Calculated properties

At the HSE06 level, potassium hexafluoroiridate(V) (KIrF6) (space group R-3m) shows a volume of 16.1 Å³/atom.
According to PBEsol+DMFT, an iron substitutional on cobalt (next to 8 Co and 4 Ir) in Ir3Co5 intermetallic (space group I4/mmm) (site fraction 1/20) has a largest lasting moment of a d shell in the paramagnet of 2.365 μB and a largest instantaneous moment of a d shell of 2.697 μB.
According to r2SCAN, the (110) face of ZrTi2Mn intermetallic (space group P4/mmm) (slab thickness = 4.2 Å) has a surface energy of 1.88 J/m2.
According to r2SCAN+rVV10, Sr substituting for Ca (site 3 of 3) in CaGeO3 wollastonite (space group P-1) (1 in 6) (remark: doubtful: it includes the strain energy of another functional's geometry) has a substitution energy of 0.14 eV.
According to PBEsol, W substituting for Cr in CaCrNiAs2 (space group I-4m2) (1 in 5) has a substitution energy of 0.86 eV.
At the optB88-vdW+U+SOC level, a cerium substitutional on aluminum in Rh2O3(II)-type aluminium oxide (site fraction 1/16) (remark: doubtful) shows a theoretical widest gap near the Fermi level of 3.112 eV. Experiment gives undoped Al2O3 (R-3c) a band gap of 9.57 eV (at an unstated temperature, by vacuum ultraviolet spectroscopy).
At the vdW-DF-cx level, a lead substitutional on bismuth in GeBiTe3 (space group P-31m) (site fraction 1/6) (remark: doubtful) shows a substitution energy of 0.02 eV.
According to HSE03, neutral silicon on the nickel site in ScRuNiSi2 (scandium ruthenium nickel silicide) (space group I-4m2) (calculated in a cell of 25 atoms) has a density of states within about 0.4 eV of the Fermi level of 0.380 states/eV per atom.
According to PBEsol, Sr2La2O5 (strontium lanthanum oxide) (space group Cmce) (remark: without LO-TO splitting) has a highest zone-center phonon frequency of 508 cm-1.
According to r2SCAN, tellurium (Te) (space group Pm-3m) has a volume of 32.4 Å³/atom. In the lab, Te (P3221) shows a volume of 33.77 Å³/atom (diffraction).
According to PBEsol, the (10-10) face of Au5Sn intermetallic (space group R32) (slab thickness = 8.8 Å) has a surface energy of 0.89 J/m2.
According to SevenNet-0 (machine-learned potential), Cd substituting for Al (site 2 of 4) in Al4HfZr2C6 (space group R3m) (1 in 16) has a substitution energy of 2.94 eV.
At the HISS level, a neutral missing hafnium atom (site 1 of 2) in Hf4MoC3N2 (space group R-3m) (calculated in a cell of 30 atoms) shows a density of states within about 0.4 eV of the Fermi level of 0.162 states/eV per atom.
According to r2SCAN, a neutral K vacancy in elpasolite-type K2LiFeF6 (space group Fm-3m) (30-atom cell) has a mean outward shift of the defect site's first shell of neighbours of 0.036 Å and a largest shift of a host atom of 0.134 Å.
At the HSE06 level, the (010) face of ZrPd2Si2 (zirconium palladium silicide) (space group Cmc21) (slab thickness = 16.8 Å) (remark: doubtful: it includes the strain energy of another functional's geometry) shows a surface energy of 1.96 J/m2.
According to PET-OMAD-S (machine-learned potential), a neutral native boron interstitial in Pd6B (palladium boride) (space group C2/c) (42-atom host supercell, B-rich regime) has a formation energy of -0.77 eV.